Computed values

Within r2SCAN+rVV10, a (110) slab of VNbO4 (I4_1md) (4.7 Å thick film) is found to have a largest on-site spin moment of 1.452 Bohr magnetons.

The (11-20) surface of MnTe (P63/mmc) (8.3 Å film) was studied in HSEsol (remark: not the ground state), where its largest on-site spin moment equals 4.410 Bohr magnetons.

Within PW91, NiAg3Cu4 (Cm) (remark: doubtful) is found to have a largest on-site spin moment of 0.002 Bohr magnetons.

Within r2SCAN+rVV10, a neutral O vacancy (VO) (site 3 of 3) in CrO3 (Ama2) (simulation box of 32 atoms) (remark: doubtful) is found to have a largest on-site spin moment of 0.673 Bohr magnetons.

A C-on-N substitution (CN) (next to 1 Al and 3 In) in ordered In0.5Al0.5N (R3m) (on 1 of 14 sublattice sites) was studied in r2SCAN, where its largest on-site spin moment equals 0.246 Bohr magnetons.

Within r2SCAN, a (001) slab of MgMnGe (~13 Å thick, outermost Mg replaced by Cd) is found to have a largest on-site spin moment of 2.772 Bohr magnetons.

Within PBEsol, a W-on-Nb substitution (WNb) (site 1 of 2) in MgNb2O6 (P-42_1m) (on 1 of 8 sublattice sites) (remark: doubtful) is found to have a largest on-site spin moment of 0.221 Bohr magnetons.

A 2D slab of MnZnCl4 (C2/m) (1-layer) was studied in rVV10, where its largest on-site spin moment equals 4.354 Bohr magnetons.

cubic RbMnF3 was studied in PBE+U, where its largest on-site spin moment equals 4.665 Bohr magnetons.

Within LDA, a N-on-O substitution (NO) (site 6 of 6) in TaNbO5 (P2/m) (dopant: N, 5%) (remark: doubtful) is found to have a largest on-site spin moment of 0.243 Bohr magnetons.

Within HSE06, a 2D slab of VMoO5 (P4/n) (2-layer) is found to have a largest on-site spin moment of 0.684 Bohr magnetons.

A neutral O vacancy (next to 1 W) in WMoO6 (P4mm) (32-atom cell) was studied in AM05, where its largest on-site spin moment equals 0.005 Bohr magnetons.

Within revPBE, LiCrS2 (C2/m) is found to have a largest on-site spin moment of 2.833 Bohr magnetons. Measurements on LiCrS2 (P-3m1) find an ordered moment of 2.26 μB (for Cr, powder neutron diffraction).

MnRuO3 (R3c) was studied in HSE06 (remark: doubtful), where its largest on-site spin moment equals 4.007 Bohr magnetons.

diaboleite (H4Pb2CuO4Cl2) was studied in PBEsol, where its largest on-site spin moment equals 0.615 Bohr magnetons.

A 2D slab of CdCl2-type CoCl2 (2-layer) was studied in MS2, where its largest on-site spin moment equals 2.545 Bohr magnetons.

Within PBE, a (010) slab of HfVO4 (Pc) (9.9 Å thick film) is found to have a largest on-site spin moment of 1.064 Bohr magnetons.

Within PBE+U, MnFeAl2F10 (C2/m) is found to have a largest on-site spin moment of 4.709 Bohr magnetons.

Within PBE, Cr2S3 (R-3) is found to have a largest on-site spin moment of 2.381 Bohr magnetons. Measurements on it find an ordered moment of 1.72 μB (β, for Cr, 4.2 K, Cr I site).

Al substituting for Si in diamond cubic Si (Fd-3m) (1 in 54) was studied in HSE06, where its largest on-site spin moment equals 0.028 Bohr magnetons.

MnSiO4 (Cmmm) was studied in r2SCAN, where its largest on-site spin moment equals 2.724 Bohr magnetons.

FeIn2O4 (Fd-3m) was studied in LDA, where its largest on-site spin moment equals 3.300 Bohr magnetons.

Within HSE03, LiLaVO4 (P4/nmm) is found to have a largest on-site spin moment of 0.740 Bohr magnetons.

The (101) surface of Nd2O2Te (I4/mmm) (3.8 Å film) was studied in PBEsol, where its largest on-site spin moment equals 2.867 Bohr magnetons.

A (100) slab of perovskite CaMnO3 (Pnma) (7.9 Å thick film) was studied in LDA (remark: not the ground state), where its largest on-site spin moment equals 2.598 Bohr magnetons.

Cu2MnSnS4 (Fmm2) was studied in r2SCAN+rVV10, where its largest on-site spin moment equals 4.136 Bohr magnetons. In experiments on Cu2MnSnS4 (I-42m), the ordered moment is 4.28 μB (single crystal, for Mn, 2 K, single-crystal neutron diffraction).

Fe substituting for Si (site 1 of 2) in LuSi2NbO8 (I-4m2) (1 in 6) was studied in PBEsol, where its largest on-site spin moment equals 1.553 Bohr magnetons.

TiWCN (P3m1) was studied in HSE06, where its largest on-site spin moment equals 0.726 Bohr magnetons.

A (10-10) slab of K2RhF6 (~10 Å thick, outermost K replaced by Na) was studied in AM05, where its largest on-site spin moment equals 0.641 Bohr magnetons.

A neutral Zn vacancy in ZnSiO3 (C2/m) (30-atom cell) was studied in r2SCAN+rVV10, where its largest on-site spin moment equals 0.275 Bohr magnetons.

A neutral H vacancy (VH) in Sr2MgH6 (P-3m1) (simulation box of 27 atoms) was studied in PBEsol, where its largest on-site spin moment equals 0.037 Bohr magnetons.

Within PBE, a neutral Cu vacancy in Cu2ScGaO4 (P-3m1) (32-atom cell) is found to have a largest on-site spin moment of 0.136 Bohr magnetons.